Computed values

Calculations on InGaBaS<sub>4</sub> (P4/nbm) (in the SrGaInS<sub>4</sub> lattice) with LMBJ yield a calculated band-gap energy of 3.40 eV.
With DD-PBE0, we obtain for AlAuS<sub>2</sub> (R-3m) a calculated band-gap energy of 2.35 eV.
Calculations on Al<sub>2</sub>Cu<sub>3</sub>Ag<sub>2</sub> (C2/m) (-2% uniaxial deformation along [001]) with optB88-vdW yield a calculated band-gap energy of 0.00 eV.
Calculations on ZrTa<sub>2</sub>C<sub>2</sub>Si (I4mm) with r2SCAN+SOC yield a calculated band-gap energy of 0.00 eV.
Calculations on ordered AgGaS<sub>0.5</sub>Te<sub>1.5</sub> (P3m1) (in the In<sub>2</sub>Ga<sub>2</sub>STe<sub>3</sub> lattice) with HSE06+D3(BJ) yield a calculated band-gap energy of 0.00 eV.
With sX-LDA, we obtain for Pb<sub>3</sub>CdS<sub>3</sub>Se (R3m) (in the CdHg<sub>3</sub>S<sub>3</sub>Se lattice) (remark: doubtful: a control may not isolate what it is meant to, or may not be quite as described) a calculated band-gap energy of 0.37 eV.
With DFT (LDA), we obtain for ZnHgSnGeP4 (I-4) a calculated band-gap energy of 0.33 eV.
Calculations on Sr<sub>2</sub>LiNS (P4/mmm) with DFT-HSE06 yield a calculated band-gap energy of 1.20 eV.
Calculations on In2Al5Sb7 (I-4m2) with rMS-RPBEl yield a calculated band-gap energy of 1.10 eV.
With DFT-HSE06, we obtain for ordered In<sub>0.75</sub>Ga<sub>0.25</sub>As<sub>0.75</sub>Sb<sub>0.25</sub> (Pm) (in the In<sub>3</sub>GaP<sub>3</sub>Sb lattice) a calculated band-gap energy of 0.19 eV.
With DFT-HSE06, we obtain for ScWN3 (P21/m) a calculated band-gap energy of 2.55 eV.
With r2SCAN0, we obtain for GaS (R3m) a calculated band-gap energy of 3.20 eV. As measured, GaS (3-layer polytype, R3m) has a band gap of 2.53 eV (nanostructure, optical).